Simulation summary

With r2SCAN+rVV10, we obtain for a neutral H interstitial in Li2PtF6 (space group P42/mnm) (36-atom cell, from the pure elements) (remark: doubtful: it includes the strain energy of another functional's geometry) an E_form of 0.64 eV.
Calculations on the neutral V_Ru defect (next to 2 Ge, 2 Mo, 4 Ru and 6 Si) in Mo2Ru3Si3Ge2 (space group P2/m, monoclinic) (relative to the pure elements, supercell of 30 atoms) with HSE06 hybrid DFT (remark: doubtful: it includes the strain energy of another functional's geometry) yield an E_form of 1.97 eV.
With HSE06 hybrid DFT, we obtain for Ti3MoGa2 (110) (space group P4/mmm, tetragonal) (t_film = 6.8 Å) a workfunction of 4.58 eV.
With HSE06 hybrid DFT, we obtain for Hf8Sn (100) (space group I4/mmm, tetragonal) (t_film = 9.5 Å) (remark: doubtful) a density of states within about 0.2 eV of the Fermi energy of 0.779 states/eV per atom.
Calculations on Pd6NiCu (space group P4/mmm) with r2SCAN meta-GGA (remark: doubtful: the run may have ended in a false, metastable or unconverged electronic or spin state) yield a density of states within about 0.4 eV of the Fermi energy of 1.085 states/eV per atom, a spin polarization P close to the Fermi level of -37.58 % and a largest on-site spin moment of 1.081 μB.
Calculations on the Re_Ta defect in A15 Ta3Au (substituted fraction x = 1/24) with r2SCAN meta-GGA yield a ΔE_sub of 0.08 eV.
Calculations on the Br_Se defect (next to 3 Hf) in Hf2ZrS4Se2 (space group P3m1, trigonal) (substituted fraction x = 1/8) with HSE06+D3(BJ) yield a calculated energy of the lowest unoccupied state relative to the highest occupied state of 0.000 eV.
With MACE-MPA-0 (machine-learned potential), we obtain for Y6RhZn5 (010) (space group Cmmm, orthorhombic) (t_film = 22.2 Å) a specific surface energy of 0.97 J/m^2.
With DFT-LDA, we obtain for the As_Si defect in CeMo2CSi2 (space group P4/mmm, tetragonal) (substituted fraction x = 1/8) a density of states within about 0.4 eV of the Fermi energy of 1.471 states/eV per atom.
With PET-MAD-S 1.6 (machine-learned potential), we obtain for the neutral V_F defect (6-fold site) in Rb2PdF5 (space group P4/mmm, tetragonal) (relative to the pure elements, supercell of 32 atoms) an E_form of 2.90 eV.
Calculations on the neutral V_As defect (next to 4 Al and 2 Ga) in GaAl6P3As4 (space group P-1, triclinic) (supercell of 28 atoms) with rSCAN yield a density of states within about 0.4 eV of the Fermi energy of 0.198 states/eV per atom.
Calculations on the As_S defect (site 3 of 3) in Ta4MoS3Se7 (space group Cm, monoclinic) (substituted fraction x = 1/9) with r2SCAN meta-GGA yield a density of states within about 0.4 eV of the Fermi energy of 0.522 states/eV per atom.
With DFT (PBEsol), we obtain for HfO2 (101) (space group P4_2/nmc, tetragonal) (t_film = 11.7 Å) a calculated direct gap Eg,dir of 4.329 eV. As measured, bulk HfO2 (phase not stated) has a smallest direct gap of 5.9 eV.
Calculations on In substituting for Ga in La5Ga2 (space group C2/c) (1 in 8) with HSE06 hybrid DFT yield a ΔE_sub of -0.01 eV.
With r2SCAN meta-GGA, we obtain for a neutral Mg vacancy (site 3 of 3) in CaMg6Cu6 (space group C2/m) (26-atom cell, from the pure elements) an E_form of 1.05 eV.
Calculations on Co5Ge3 (space group P6_3/mcm, hexagonal) with r2SCAN meta-GGA yield a density of states within about 0.4 eV of the Fermi energy of 0.653 states/eV per atom, a spin polarization P close to the Fermi level of -50.74 % and a largest on-site spin moment of 1.284 μB.
With optB88-vdW+U, we obtain for a vanadium substitutional on Zn in chalcopyrite ZnSnAs2 (substituted fraction x = 1/8) a total magnetic moment per cell of 2.918 μB and a largest on-site spin moment of 2.450 μB.
With HSE06 hybrid DFT, we obtain for the S_O defect (1-fold site) in Ag3AsO4 (space group R3c, rhombohedral) (substituted fraction x = 1/16) (remark: doubtful: it includes the strain energy of another functional's geometry) a ΔE_sub of 0.91 eV.
With DFT (PBEsol), we obtain for RhTeS2 (10-10) (space group R-3m, rhombohedral) (t_film = 10.2 Å) a specific surface energy of 0.85 J/m^2.
With DFT (PBEsol), we obtain for Ag2CdSiSe2Te2 (space group Fmm2, orthorhombic) a density of states within about 0.4 eV of the Fermi energy of 0.088 states/eV per atom.
Calculations on the (11-20) surface of NiAs-type ScTe (space group P63/mmc) (18.2 Å film) with r2SCAN-L yield a workfunction of 3.37 eV.
Calculations on the Pd_Al defect in 211 MAX phase V2AlC (substituted fraction x = 1/8) with HISS yield a density of states within about 0.4 eV of the Fermi energy of 0.447 states/eV per atom.
Calculations on a (100) thin film of NbFe4B2 (~8 Å thick, indexed on the ordered crystal's axes, outermost Fe replaced by Os) with SCAN+rVV10 yield a density of states within about 0.2 eV of the Fermi energy of 0.923 states/eV per atom.
Calculations on a vanadium substitutional on Ti in Ti3N (space group R-3c, rhombohedral) (substituted fraction x = 1/24) with PET-MAD-S 1.6 (machine-learned potential) yield a ΔE_sub of 0.49 eV.
With r2SCAN meta-GGA, we obtain for the Mo_W defect in WMnRu2 (space group Fm-3m, cubic) (substituted fraction x = 1/8) a density of states within about 0.4 eV of the Fermi energy of 0.369 states/eV per atom, a spin polarization P close to the Fermi level of 31.77 %, a total magnetic moment per cell of 37.75 μB and a largest on-site spin moment of 3.840 μB.
Calculations on the Fe_Mn defect in MnNiCu2 (space group I4/mmm, tetragonal) (substituted fraction x = 1/9) with DFT (PBEsol) yield a ΔE_sub of 0.20 eV.
With r2SCAN meta-GGA, we obtain for antiperovskite Sr3SnO (space group Pm-3m, cubic) a cell parameter a of 5.152 Å, a ρ of 4.827 g cm⁻³, an avg. NN distance rNN of 2.789 Å and an average distance between Sr and its 2 nearest neighbours of 2.576 Å. Experimentally, Sr3SnO (Pm-3m) has a = 5.139 Å (cubic antiperovskite, single crystal, literature diffraction value) and a density of 4.78 g/cm³ (perovskite type).
With HSE06+D3, we obtain for a sheet of ScSb3Se4Te2 (space group Pm) (1 layer) an avg. NN distance rNN of 2.763 Å, a vertical distance between the top and bottom atoms of 6.873 Å, a cell parameter a of 4.028 Å and a cell length b of 7.086 Å.
Calculations on YScAl2N4 (11-20) (space group R3m, rhombohedral) (t_film = 7.8 Å) with vdW-DF3-opt1 yield a calculated direct gap Eg,dir of 1.058 eV.
With PET-OMat-S (machine-learned potential), we obtain for Hf2ZrCo3 (space group P4/mmm, tetragonal) a stiffness matrix element C44 of 49.27 GPa, a Voigt-Reuss-Hill Poisson ratio ν_VRH of 0.325, a longitudinal acoustic velocity (polycrystalline average) of 4.374 km/s, a polycrystalline transverse sound velocity of 2.225 km/s and a θD from the mean sound velocity of 295.2 K.
Calculations on Mo2Re2S5TeSe2 (space group Pm, monoclinic) with rVV10 yield a density of states within about 0.4 eV of the Fermi energy of 0.471 states/eV per atom and a Mo2Re2S5Te3–Mo2Re2S5Se3 mixing energy (Pm endmembers as reference) of 10.92 meV atom⁻¹.
With r2SCAN+rVV10, we obtain for Ca2Ni3P4 (space group P-4m2, tetragonal) a density of states within about 0.4 eV of the Fermi energy of 0.475 states/eV per atom.